formula  symmetry  functional  r2SCAN E_g w/o SOC [eV]  experiment
zirconium pentatelluride  Cm, No. 8  r2SCAN  0.42  ZrTe5 (Cmcm): band gap = 0.04 eV (255 K, ARPES)
CuNb(PO4)2  P21/m  r2SCAN  0.48  -
Ca1 La2 O6 Pt1  P21/c, No. 14  r2SCAN  2.75  -
Br3 Na1 Tl2  Immm, No. 71  r2SCAN  2.64  -
Ag1 Cl6 K2 Sb1  P-1, No. 2  r2SCAN  2.06  -
Bi8 K2 Se13  C2/m, No. 12  r2SCAN  1.09  Bi8 K2 Se13 (β, P21/m): optical gap = 0.54 eV (approximate value, optical)
Bi1 Li1 O4 Pd2  P4/nmm, No. 129  r2SCAN  0.60  -
Lu1 O6 Rb1 Se2  P63mc, No. 186  r2SCAN  5.19  -
Cs2ReH9  P-62m  r2SCAN  5.26  -
As4 Ca3 Cu2 Mg2  P-3m1, No. 164  r2SCAN  0.57  -
Bi4 Ge1 S7  Cm, No. 8  r2SCAN  1.04  -
Al1 Br1 S1  Pca21, No. 29  r2SCAN  4.33  -
C18H34Ge4S2  P-1, No. 2  r2SCAN  2.58  -
Bi1 F1 O4 S1  C2/m, No. 12  r2SCAN  4.74  -
Ca2PbSnS4  P2/m  r2SCAN  1.78  -
Ac1 As2 K1 Li2  P-3m1, No. 164  r2SCAN  1.37  -
Ba2 Br6 Cd1  P21/c, No. 14  r2SCAN  4.05  -
ordered Sr0.5Ca0.5H2  Pnma, No. 62  r2SCAN  3.55  -
Cu1 In1 S4 Si1  I-4, No. 82  r2SCAN  1.84  -
C10H12N2O  P-1  r2SCAN  2.90  -
MgGa2S4  C2/c  r2SCAN  2.65  -
La3 N3 O2 Si1  Fmm2, No. 42  r2SCAN  1.83  -
C5H9NO6S  P-1, No. 2  r2SCAN  3.41  -
Au1 La1 S1 Se2 Sr1  Cmcm, No. 63  r2SCAN  1.61  -